Simulation summary

PBEsol gives the point defect Pb_Ti (site 2 of 2) in D024 TiPd3 (1 of 12 replaced) a density of states within about 0.4 eV of the Fermi level of 0.401 states/eV per atom. N12-SX gives the point defect Na_Sr in alpha-SrTa2O6 (1 of 4 replaced) (remark: doubtful: a hybrid seldom loses a moment, so this one has probably kept a false state from its start) a theoretical widest gap near the Fermi level of 4.806 eV, a theoretical gap between filled and empty levels of 0.000 eV, a net spin moment of the cell of 0.000 μB and a largest spin moment on one atom of 0.007 μB. In the lab, undoped SrTa2O6 (Pnma) shows a band gap of 4.4 eV (powder, diffuse-reflection absorption spectroscopy). HISS+SOC predicts that a (110) slab of BaSnNb2O8 [C2/m, No. 12] (10.0 Å thick) has a theoretical band gap of 6.30 eV. r2SCAN predicts that a (110) slab of HfTa4Nb5 [P4/mmm, No. 123] (9.3 Å thick) has a surface energy of 2.24 J/m2. rev-vdW-DF2 predicts that the point defect Br_Se (site 5 of 7) in Hf3ZrSe7Te [P3m1, No. 156] (1 of 21 replaced) has a density of states within about 0.4 eV of the Fermi level of 0.264 states/eV per atom. r2SCAN predicts that the point defect Pd_Ca in Ca2Al2O5 [Ima2, No. 46] (doped with 12.5% palladium) has a net spin moment of the cell of 2 μB and a largest spin moment on one atom of 1.303 μB. optB88-vdW predicts that LiLuS2 [I4_1/amd, No. 141] has a volume of 19.5 Å³/atom. r2SCAN+rVV10 predicts that LaZnPO [P4/nmm, No. 129] has a volume of 17.9 Å³/atom. MS0 predicts that Zn3HgGe2Te8 [C2, No. 5] (remark: doubtful: it includes the strain energy of another functional's geometry) has a formation energy of -0.21 eV/atom. PBEsol gives a (110) slab of Sc2NiAl [P4/mmm, No. 123] (11.3 Å thick) a work function of 3.80 eV. r2SCAN+D4 gives a (010) slab of CsRbAuP [Ama2, No. 40] (11.4 Å thick) a surface energy of 0.54 J/m2. SevenNet-0+D3(BJ) (machine-learned potential) gives the point defect Vac_Ga (q = 0) (site 1 of 2) in ScInGaN3 [P3m1, No. 156] (supercell size: 36 atoms, reference: pure elements) a formation energy of 6.96 eV. r2SCAN gives a (110) slab of Zr5Fe4Co [P4/mmm, No. 123] (8.8 Å thick) a density of states within about 0.2 eV of the Fermi level of 0.921 states/eV per atom and a largest spin moment on one atom of 2.505 μB. r2SCAN0 gives the point defect Ga_P (site 2 of 2) in alpha-CdP2 (1 of 16 replaced) a theoretical widest gap near the Fermi level of 1.688 eV and a theoretical gap between filled and empty levels of 1.688 eV. Experimentally, undoped CdP2 (P43212) has a band gap of 2.06 eV (single crystal, 300 K). PBEsol predicts that In2HfCl2Br4 [C2/m, No. 12] has a theoretical smallest direct gap of 2.535 eV. HSE06 gives Cd substituting for Tl in TlCuHfSe3 [Cmcm] (25% Cd) (remark: doubtful) a theoretical widest gap near the Fermi level of 0.338 eV. WC predicts that K2Ag2ZrS4 [C222, No. 21] has a theoretical band gap of 1.97 eV. r2SCAN gives a (010) slab of Ga3AlN4 [Cm, No. 8] (6.3 Å thick) a mean distance to the nearest neighbour of 1.856 Å, a distance between the film's outermost nuclei of 4.861 Å and a shortest distance between two atoms of 1.786 Å. HISS predicts that In5AlAs6 [P-1] has a density of states within about 0.4 eV of the Fermi level of 0.417 states/eV per atom. PBEsol gives the point defect Pb_Ti (next to 4 Nb and 8 Si) in Ti2NbVSi4 [Pmmm, No. 47] (doped with 12.5% lead) a density of states within about 0.4 eV of the Fermi level of 0.565 states/eV per atom. vdW-DF-cx predicts that a (0001) film of Mg3La (about 8 Å thick, with Ca for the outermost La) has a theoretical band gap of 0.00 eV. r2SCAN gives a neutral Si vacancy (site 2 of 3) in V3CoNi2Si3 [P3m1] (36-atom cell) (remark: doubtful) a mean outward shift of the defect site's first shell of neighbours of -0.021 Å and a largest shift of a host atom of 0.222 Å. vdW-DF2 predicts that Sc2AsPS8 [P1, No. 1] has a hole mass (harmonic mean over directions) of 1.622 m_e and an energy of mixing from ScPS4 and ScAsS4 in the P-1 structure of 2.742 meV/atom. r2SCAN+D3(BJ) predicts that W4TeS7 [Pm, No. 6] has a volume of 19.4 Å³/atom. PBEsol predicts that AlVO4 [F-43m] has a shear modulus (Hill average) of 22.98 GPa, a Young's modulus (Hill average) of 64.00 GPa, an elastic constant C11 of 118.2 GPa and an elastic constant C12 of 89.70 GPa. HSE06 gives In2Al2PSbAs2 [Cmm2, No. 35] a volume of 26.3 Å³/atom. r2SCAN+D3(BJ) predicts that a 2D sheet of TaSn2S4Se2 [Cm, No. 8] (1L) has a density of states within about 0.2 eV of the Fermi level of 0.191 states/eV per atom. PBEsol predicts that Re substituting for Sr in Sr2CuO3 [Immm] (1 in 10) has a substitution energy of 4.26 eV. rev-vdW-DF2 predicts that a slab model of the (001) surface of Ba4InO (≈9-Å-thick layer, indices in the ordered crystal's lattice basis) has a work function of 2.03 eV. r2SCAN+SOC predicts that Y2Au3Ga4Al [C222, No. 21] has a density of states within about 0.4 eV of the Fermi level of 0.331 states/eV per atom. PET-MAD-S 1.6 (machine-learned potential) gives FrK2Ag2AuBi2 [C2/m, No. 12] a bulk modulus of 19 GPa. HSE06 predicts that the point defect Pd_Au (q = 0) in Ba2PdAu6Si [R-3m, No. 166] (supercell size: 30 atoms, reference: pure elements) (remark: doubtful: it includes the strain energy of another functional's geometry) has a formation energy of -0.48 eV.